First-principles data

[PBEsol] Ag2CdS2 (P21/c) (remark: doubtful: the gap is so narrow that the bands may be inverted): mean electron mass = 0.07 electron masses
[PBEsol] PdGa (Pm-3m): volume = 14.4 Å³ per atom [measured: PdGa (P213): volume 14.68 Å³/atom (295 K, diffraction)]
[PBEsol] HfSc5Ru8In2 (P2/m): density of states within about 0.4 eV of the Fermi level = 0.828 states/eV per atom, shear modulus (Hill average) = 73.48 GPa, Young's modulus (Hill average) = 192.9 GPa, Poisson's ratio (Hill average) = 0.313, longitudinal speed of sound in a polycrystal = 5.373 km/s, transverse speed of sound in a polycrystal = 2.805 km/s
[v2-sregTM] AlB2-type plutonium diboride (P6/mmm), [0001] axis strained by +3%, remaining dimensions unchanged (remark: not the ground state): calculated band gap = 0.00 eV
[r2SCAN+D3(BJ)] Sb2Ga2SSe5 (P-3m1): density of states within about 0.2 eV of the Fermi level = 0.134 states/eV per atom
[PBEsol] scandium pyrogermanate (C2/m), at a pressure of 9 GPa: calculated smallest direct gap = 4.628 eV
[MACE-MPA-0 (machine-learned potential)] Y3Ni4Si4 (Immm): volume = 16.2 Å³ per atom
[PBEsol] Zr4Ir4FeCoNi2Al4 (I-42m), +4.5% biaxial strain parallel to (001), zero out-of-plane strain: net moment = 0.10 μB per atom